Computed values

compound	space group	system	method	remark	result	lab value
Zr2InMg	P4/mmm	-	SG4	-	heat of formation -0.16 eV per atom	-
Zn5S2SeTe2	Cm, monoclinic	+2% (001) biaxial strain, out-of-plane dimension fixed	r2SCAN+rVV10	-	strain energy Es 8.277 meV atom⁻¹; average in-plane stress (tensile positive) 2.728 GPa	-
Be2ZnCdS4	Pm	-	sX-LDA	-	computed minimum direct band gap 3.109 eV	-
MnAsSe4	P-1	-	vdW-DF-cx	-	magnetization M 0.38 μ_B/atom	-
Mg2ZrO4	Pbam, orthorhombic	-	r2SCAN-L	-	mean atomic volume 11.4 Å3/atom	-
MgZn3Te4	P-43m	-	DFT-r2SCAN	-	heat of formation -0.67 eV per atom	-
BaRhAl6	P4/mmm	-	DFT-PBEsol	-	mean atomic volume 20.1 Å3/atom	-
wurtzite-stannite MgCu2SiSe4	-	uniaxially strained by +1.2% along [010]	HISS+SOC	-	computed Eg 2.56 eV	-
Cd3FeCu2O6	C2/m, monoclinic	-	AM05	-	magnetization M 0.29 μ_B/atom	-
Al2NiSi	P63/mmc, hexagonal	-	MS-PBEl	doubtful: it includes the strain energy of another functional's geometry	heat of formation -0.11 eV per atom	-
β-zirconium monosilicide	Cmcm, orthorhombic	+3% (010) biaxial strain, out-of-plane dimension fixed	DFT-PBEsol	doubtful	mean Fermi velocity ⟨vF⟩ 4.104 10⁵ m/s	-
zinc-blende gallium antimonide	-	(001) biaxial strain, ε = -2%	DFT-PBEsol	without LO-TO splitting	top zone-centre optical mode 226 1/cm	unstrained GaSb (zinc blende, F-43m): highest zone-centre phonon 225.6 cm⁻¹ (Raman scattering)
CaCuSb	P63/mmc, hexagonal	-	DFT-PBEsol	without LO-TO splitting	top zone-centre optical mode 222 1/cm	-
MoIr2	Cmcm, orthorhombic	-	r2SCAN+rVV10	-	DOS within ~0.2 eV of EF 0.625 states/eV per atom	-
ZrAuZn	Amm2, orthorhombic	-	HISS	-	mean atomic volume 17.8 Å3/atom	-
InLuZn	P-62m, hexagonal	-	DFT (LDA)	doubtful	DOS within ~0.2 eV of EF 0.378 states/eV per atom	-
CsKF2	R-3m	on the lattice of RbKF2	PBEsol+D3(BJ)	-	computed minimum direct band gap 5.981 eV	-
Mg2Zn3S3Se2	R3m	-	DFT-PBEsol	-	mean atomic volume 21.7 Å3/atom	-
BaIr2Cu	R3m, rhombohedral	-	DFT-PBEsol	without LO-TO splitting	top zone-centre optical mode 225 1/cm	-
SrMgLa2	Pmm2, orthorhombic	-	DFT-PBEsol	-	lowest zone-center optical phonon frequency (negative if imaginary) 31.62 1/cm	-
Pb4GeS4Se	R3m, rhombohedral	at the lattice parameters of Pb4SnS4Se	DFT-r2SCAN	-	lowest zone-center optical phonon frequency (negative if imaginary) -68.01 1/cm	-
Na2MnSnI6	R3, rhombohedral	-	DFT-r2SCAN	-	lowest zone-center optical phonon frequency (negative if imaginary) 39.05 1/cm	-
CdZn3Te4	P-4m2	-	Stillinger-Weber (force field)	-	mean atomic volume 29.7 Å3/atom	-
SrPdGa	P-6m2, hexagonal	-	SevenNet-l3i5 (machine-learned potential)	-	heat of formation -0.67 eV per atom	-
palladium diphosphide	C2/c, monoclinic	uniaxially strained by -2.4% along [001]	DFT-r2SCAN	-	mean atomic volume 16.6 Å3/atom	-
Y6C3Se2S	C2/m, monoclinic	(001) biaxial strain, ε = +0.5%	r2SCAN+D3(BJ)-ATM	doubtful: the gap is so narrow that the bands may be crossed or inverted	computed minimum direct band gap 0.453 eV	-
Sr3AsP	P3m1	-	PET-MAD-S 1.6 (machine-learned potential)	doubtful: it relaxed to a cell whose proportions differ from the given one's by over 8%	mean atomic volume 32.3 Å3/atom	-
LaYSeS	Cm, monoclinic	-	BEEF-vdW	-	mean atomic volume 25.0 Å3/atom	-
SnGe3S8	P1	-	DFT-r2SCAN	doubtful: two programs disagree under PBEsol	harmonic mean of the directional hole effective masses 1.851 m0	-
WCu4Al3	P4/mmm, tetragonal	-	DFT-PBEsol	-	incompressibility 159 GPa	-
ordered Sn0.5Ge0.5	P-3m1, trigonal	-	MACE-MPA-0 (machine-learned potential)	-	lowest zone-center optical phonon frequency (negative if imaginary) 46.79 1/cm	-
BeCdZn2S4	R3m	+1.5% biaxial strain in the (0001) plane	DFT-HSE06	-	computed Eg 2.93 eV	-